Simulation summary

[DFT (PBE)] Ni2InSb [Fm-3m], at 4 GPa: calculated E_gap = 0.00 eV
[PET-MAD-S 1.6 (machine-learned potential)] ordered Mg₀.₅Zn₀.₅O [P4̄m2], under biaxial strain of +1% in the (001) plane, other dimensions fixed (remark: without LO-TO splitting): ω_max(Γ) = 527 1/cm
[DFT-LDA] mitrofanovite Pt₃Te₄, +1.6% (0001) biaxial strain: atomic volume = 23.2 Å³/atom; vs experimental value: unstrained Pt3Te4 (R-3m): volume = 23.21 Å³/atom (diffraction)
[PET-OMAD-S (machine-learned potential)] Ba₂TiSnO₆ [P4/mmm], -3% (110) biaxial strain: strain energy = 25.75 meV atom⁻¹, average in-plane stress (tensile positive) = -11.01 GPa
[DFT (PBE)] Li₂ClF [P4/mmm], under uniaxial strain of +1.5% in the [100] direction: min. optical phonon freq. at Γ (imag. as negative) = -255.6 1/cm, mean clamped-ion dielectric constant = 2.527, static refractive index n(0) averaged over directions = 1.590
[DFT (PBEsol)] Fe₃PdPtNi [P4mm] (remark: not the ground state): net spin moment = 1.66 μB/atom
[DFT (PBE)] Nb₃MoCo₁₂ [P4/mmm]: lattice constant a = 7.238 angstrom, lattice constant c = 3.615 angstrom, calculated density = 9.486 g cm⁻³, mean NN distance = 2.533 angstrom, shortest Mo nearest-neighbour distance = 2.525 angstrom, longest center-to-vertex distance in the Mo coordination polyhedron = 2.530 angstrom
[PET-MAD-S 1.6 (machine-learned potential)] PdZnAl6 [Pmmm]: shear modulus (VRH average) = 43.88 GPa, Young's modulus (Voigt–Reuss–Hill average) = 114.0 GPa
[DFT (PBEsol)] HfSnS₄ [P4̄m2], at 6 GPa: DOS within ~0.2 eV of E_F = 0.102 states/eV per atom
[SevenNet-0 (machine-learned potential)] RuPdPtNi [Pmmm]: min. optical phonon freq. at Γ (imag. as negative) = -32.70 1/cm
[PET-MAD-S 1.6 (machine-learned potential)] HfWSbP [Imm2], under biaxial strain of +2.4% in the (001) plane, other dimensions fixed: strain energy = 23.97 meV atom⁻¹, average in-plane stress (tensile positive) = 8.043 GPa
[r2SCAN+D3(BJ)-ATM+SOC] Li₂ZrTeO₆ [R3], -1.6% (0001) biaxial strain: atomic volume = 10.4 Å³/atom; vs experimental value: unstrained Li2ZrTeO6 (R3): volume = 10.69 Å³/atom (diffraction)
[DFT (PBE)] Ga₃Li [Pm3̄m], -0.8% (111) biaxial strain (remark: doubtful): average electron speed at the Fermi level = 11.67 10⁵ m/s
[optB88-vdW] weberite-type Y₃TaO₇ [C222₁], under uniaxial strain of -1% in the [010] direction: electron effective mass = 1.17 m_0
[rev-vdW-DF2] NbW₃S₇Se [P3m1]: E_f = -0.97 eV atom⁻¹
[optB88-vdW] ordered Sc₀.₅In₀.₅N [P4/mmm], under uniaxial strain of +1.5% in the [001] direction: strain energy = 1.738 meV atom⁻¹, applied uniaxial stress (σ > 0 for tension) = 2.987 GPa